Simulation summary

crystal  symmetry  case  theory  remark  result  experimental value
scheelite lutetium orthovanadate  -  Ta_Lu, 1 in 4  HSE06  doubtful  calculated largest energy gap near the Fermi level 1.078 eV  undoped LuVO4 (I41/amd): band gap 3.76 eV (optical absorption)
La8As5P  I-4  -  HSE06  -  E_form -1.52 eV per atom  -
Sc3Pd2Zn7  C2/m  Ni substituting for Pd, 1 in 6  PET-OMat-S (machine-learned potential)  -  substitution energy 0.76 eV  -
Cs3H2F  P-3m1  V_Cs⁰ (next to 3 F and 3 H), 24-atom cell, from the pure elements  r²SCAN+D3(BJ)-ATM  -  ΔEf 3.31 eV  -
orthorhombic perovskite calcium zirconate  -  Gd_Ca, 1 in 8  HISS  doubtful  total spin magnetic moment of the cell 6.25 μ_B; largest on-site spin moment 6.909 μ_B  -
kesterite copper zinc germanium sulfide  I-4  Mn_Zn, 1 in 5  TASK  -  total spin magnetic moment of the cell 5.003 μ_B; largest on-site spin moment 4.436 μ_B  -
CsC2N5  C2/c  B_C (2-fold site), 1 in 8  PBEsol  -  substitution energy 2.14 eV  -
Hf3FeCo2  P-3m1  Hf_Fe⁰, 36-atom cell  r²SCAN+rVV10  -  DOS within ~0.4 eV of EF 0.520 states/eV per atom; spin polarization ratio near the Fermi energy 40.65 %; total spin magnetic moment of the cell 14.22 μ_B; largest on-site spin moment 1.342 μ_B  -
P4N3Cl11  R3  -  HSE03  -  calculated largest energy gap near the Fermi level 3.870 eV; calculated occupied-unoccupied gap 3.870 eV  -
Mg3Sc2SiO8  Cm  -  LAK  -  calculated largest energy gap near the Fermi level 4.795 eV; calculated occupied-unoccupied gap 4.795 eV  -
FrYO2(11-20) surface  P6_3/mmc  5.3 Å film  HISS  -  valence band maximum below the vacuum level 3.88 eV  -
CaTiIr2Ge(1 0 0) surface  I-4m2  4.0 Å film  LDA  -  electron work function 3.74 eV  -
PtCuPS2  Cmc2_1  V_S⁰ (next to 2 Cu and 2 Pt), 30-atom cell, from the pure elements  r2SCAN  -  ΔEf 2.27 eV  -
AlFeNi2C  P4/mmm  -  SevenNet-l3i5 (machine-learned potential)  -  bulk elastic modulus 224 GPa  -
Sc2Pt4AlSi  Amm2  Ag_Pt (next to 2 Al, 4 Pt, 4 Sc and 1 Si), 1 in 24  PBEsol  -  substitution energy 1.49 eV  -
CsTiSeS2(1 0 0) surface  P-1  21.5 Å film  HSE06  -  γ_surf 0.24 J m⁻²  -